- ZnCdGaSc3O8 (R3m): AM05 electron effective mass 0.32 m_e
- tetragonal Zr<sub>10</sub>CrSb<sub>5</sub> (I422, tetragonal), +2% strain applied along the [110] axis: DFT (PBEsol) volume 21 Å³/atom
- Ca2N (R-3m), at 4.5 GPa: DFT (PBEsol) density of states within about 0.2 eV of the Fermi level 0.326 states/eV per atom, mean Fermi velocity 4.192 10⁵ m/s, Drude plasma energy (mean over directions) 2.762 eV, Drude plasma energy (in the basal plane) 3.282 eV, Drude plasma energy (along c) 1.162 eV, resistivity times mean free path, ρλ (mean over directions) 29.23 10⁻¹⁶ Ω m² [expt.: Ca2N (R-3m) at ambient pressure: plasma energy 2.78 eV (Drude-Lorentz fit to reflectivity)]
- δ2-MoN, +2% strain applied along the [11-20] axis: MACE-MPA-0 (machine-learned potential) energy relative to the unstrained cell 5.984 meV/atom, uniaxial stress, positive in tension 9.359 GPa
- cubic GaAlP<sub>2</sub> (F-43m, cubic): MACE-MPA-0 (machine-learned potential) formation energy -0.5 eV/atom
- Ga3B3N5As (P3m1), -0.8% biaxial strain in the (0001) plane: PBE+D3(BJ) (remark: doubtful) density of states within about 0.4 eV of the Fermi level 0.114 states/eV per atom
- ZrBrCl (P4/nmm), on the lattice of TiBrCl: DFT (PBE) density of states within about 0.2 eV of the Fermi level 1.531 states/eV per atom
- orthorhombic Ta<sub>2</sub>W<sub>3</sub>Mo (Cmm2, orthorhombic): LAK (remark: doubtful: it includes the strain energy of another functional's geometry) formation energy 0.0 eV/atom
- rhombohedral KNbO3 (R3m), at 2 GPa: SevenNet-0 (machine-learned potential) volume 13 Å³/atom [expt.: KNbO3 (P4mm) at ambient pressure: volume 12.98 Å³/atom (diffraction)]
- Hf3PtS8 (P2/m): WC hole mass (harmonic mean over directions) 0.581 m_e
- trigonal TaNbCN (P3m1, trigonal), +2.4% strain applied along the [0001] axis: PW91 density of states within about 0.2 eV of the Fermi level 0.536 states/eV per atom, mean Fermi velocity 3.639 10⁵ m/s
- cubic Ag<sub>3</sub>Zn (Pm-3m, cubic): PBE+SOC (remark: doubtful) density of states within about 0.2 eV of the Fermi level 0.266 states/eV per atom, mean Fermi velocity 11.82 10⁵ m/s
- monoclinic W<sub>4</sub>S<sub>5</sub>Se<sub>3</sub> (Cm, monoclinic), ordering with Cm symmetry, 25% of pairs unlike: r²SCAN+D3(BJ) density 8.281 g/cm³, mean distance to the nearest neighbour 2.436 Å, lattice constant a 25.96 Å, lattice constant b 3.217 Å, lattice constant c 5.569 Å, β of the conventional cell 102.4 °
- C15 YIr<sub>2</sub>: DFT (PBE) density of states within about 0.2 eV of the Fermi level 0.614 states/eV per atom
- cubic KF (Fm-3m, cubic): DFT (PBEsol) (remark: without LO-TO splitting) highest zone-center phonon 180 cm-1 [expt.: highest zone-centre phonon 185.8 cm⁻¹]
- orthorhombic ZrSiO<sub>4</sub> (Cmmm, orthorhombic): DFT (PBE) (remark: without LO-TO splitting) highest zone-center phonon 813 cm-1 [expt.: ZrSiO4 (zircon, tetragonal, I41/amd): highest zone-centre phonon 1008 cm⁻¹ (Raman spectroscopy)]
- monoclinic ZrTiCu<sub>2</sub> (Cm, monoclinic), -0.5% strain applied along the [001] axis: DFT (PBEsol) magnetic moment 0.1 μB/atom
- hexagonal MgCu<sub>2</sub>ZrO<sub>4</sub> (P-6m2, hexagonal): rigid-ion Morse (force field) lowest optical phonon at the zone centre (negative if imaginary) 78.76 cm⁻¹
- monoclinic W<sub>7</sub>Mo (C2/m, monoclinic), +1% biaxial strain parallel to (001): GFN1-xTB (tight binding) volume 17 Å³/atom
- monoclinic Zr<sub>2</sub>Ta<sub>5</sub>C<sub>7</sub> (C2/m, monoclinic): MACE-MPA-0 (machine-learned potential) (remark: without LO-TO splitting) highest zone-center phonon 687 cm-1
- TiS (P63/mmc), +0.5% uniaxial strain along [0001]: DFT (LDA) density of states within about 0.2 eV of the Fermi level 0.559 states/eV per atom, mean Fermi velocity 2.825 10⁵ m/s, energy relative to the unstrained cell 0.232 meV/atom, uniaxial stress, positive in tension 1.343 GPa
- trigonal Sb<sub>4</sub>AlGaN<sub>3</sub>P<sub>3</sub> (P3m1, trigonal): PET-OMat-S (machine-learned potential) volume 24 Å³/atom
- cubic PdFe (Pm-3m, cubic), lattice parameters set to CoFe values: EAM (force field) bulk modulus 364 GPa
- orthorhombic InGaAsSb (Pmm2, orthorhombic), +1.5% biaxial strain parallel to (010): SCAN calculated band gap 0.0 eV